First-principles data

MoMnN₂ (P6₃/mmc) by r2SCAN meta-GGA → formation energy -0.7 eV/atom
UGdLaO₆ (P3̄m1) by r2SCAN meta-GGA → density 8.43 g/cm³, energy above competing phases 10 meV/atom, cohesive energy 7.05 eV/atom
Hf₂LaN₃ (P6₃/mmc) by r2SCAN meta-GGA → shear modulus 142 GPa, Young's modulus 344 GPa
ThCsSbTe (R3m) by r2SCAN+rVV10 → formation energy -1.2 eV/atom
CdMgSrP₂ (P2₁/m) by DFT (PBEsol) → density 4.16 g/cm³, energy above competing phases 8 meV/atom
ZnK₂O₂ (Ibam) by HSE06 hybrid DFT → formation energy -1.3 eV/atom
SnMg₃Te₂I₄ (R3̄m) by r2SCAN+rVV10 → computed least direct gap 1.89 eV
Ir₂RuCsAs₃ (C2), (001) slab by BEEF-vdW, on RPBE's structures (remark: relaxed again to a volume 8% larger than its try's) → adsorption energy of CO by BEEF-vdW -0.30 eV
SrCaC₂O₆ (Pmc2₁) by PBEsol ΔSCF, scaled to measurement → estimated energy of Ce³⁺'s lowest 4f-5d absorption 3.72 eV
Ga₂AuTi₃C₂ (P6₃/mmc) by r2SCAN meta-GGA → net magnetic moment 0.0 μB/atom
Pd₃Nb (Pmmn), (001) slab by r2SCAN meta-GGA → surface energy 1.8 J/m2
GaNdGe₂O₇ (P2₁/c) by r2SCAN meta-GGA → density 5.71 g/cm³, energy above competing phases -11 meV/atom